DFT results

Q: What does r2SCAN give for Ag2Ba8Sn in P1, no. 1?
A: The average volume per atom is 47.3 Å3/atom.

Q: What does r2SCAN+rVV10 give for Ba2Bi4Ca3 in P2_1/c, no. 14?
A: The average volume per atom is 35.6 Å3/atom.

Q: What does r2SCAN+rVV10 give for BaNp2Rb2S7 in I4/mmm, no. 139?
A: The average volume per atom is 29.6 Å3/atom.

Q: What does r2SCAN give for La2H4Se in R-3m?
A: The average volume per atom is 15.4 Å3/atom.

Q: What does r2SCAN give for Bi2Mg6NP in Fm-3m, no. 225?
A: The average volume per atom is 19.9 Å3/atom.

Task: estimate the r2SCAN result for AuCa3Pd in P2_1/c, no. 14.
Answer: average volume per atom 27.3 Å3/atom

Task: estimate the r2SCAN result for AgMn3Pd12 in P4/mmm, no. 123.
Answer: average volume per atom 15.0 Å3/atom

Q: What does r2SCAN give for Sr2Mg4Ga3Al in P-4m2?
A: The average volume per atom is 24.5 Å3/atom.

Q: What does r2SCAN give for GaPtV in Cmmm, no. 65?
A: The average volume per atom is 14.5 Å3/atom.

Q: What does r2SCAN give for Ca2Co2Ni15 in R-3m, no. 166?
A: The average volume per atom is 12.4 Å3/atom.

Q: What does r2SCAN give for RhZr8 in I4/mmm, no. 139?
A: The average volume per atom is 21.6 Å3/atom.

Task: estimate the r2SCAN result for NiInNbS3 in Cmcm.
Answer: average volume per atom 18.6 Å3/atom

Task: estimate the r2SCAN result for PdZr3 in Pm-3n, no. 223.
Answer: average volume per atom 20.5 Å3/atom

Task: estimate the r2SCAN result for Co13Zn3 in Amm2, no. 38.
Answer: average volume per atom 11.4 Å3/atom

Q: What does r2SCAN give for N3V4Y2Zn3 in C2/c, no. 15?
A: The average volume per atom is 13.5 Å3/atom.

Q: What does r2SCAN give for AgZn2Zr2 in P4/mbm, no. 127?
A: The average volume per atom is 18.3 Å3/atom.

Q: What does r2SCAN+rVV10 give for ClSeSm in Pmmn, no. 59?
A: The average volume per atom is 29.9 Å3/atom.

Task: estimate the r2SCAN+rVV10 result for GdI6Ir in C2, no. 5.
Answer: average volume per atom 37.6 Å3/atom

Task: estimate the r2SCAN result for Y2PtIn3 in Pmm2.
Answer: average volume per atom 24.0 Å3/atom

Task: estimate the r2SCAN result for Ni2Pt8Ta in C2/m, no. 12.
Answer: average volume per atom 14.8 Å3/atom

Q: What does r2SCAN give for SrPdAl3 in Pnma?
A: The average volume per atom is 20.5 Å3/atom.

Q: What does r2SCAN+rVV10 give for Cs5F2NbO4 in Amm2, no. 38?
A: The average volume per atom is 25.6 Å3/atom.

Q: What does r2SCAN+rVV10 give for C14H18Cl2N2Pd in P-1?
A: The average volume per atom is 9.7 Å3/atom.
As measured, it has a volume of 10.51 Å³/atom (293 K, diffraction).

Q: What does r2SCAN+rVV10 give for Cl6MgRb2Zn in R-3m, no. 166?
A: The average volume per atom is 24.7 Å3/atom.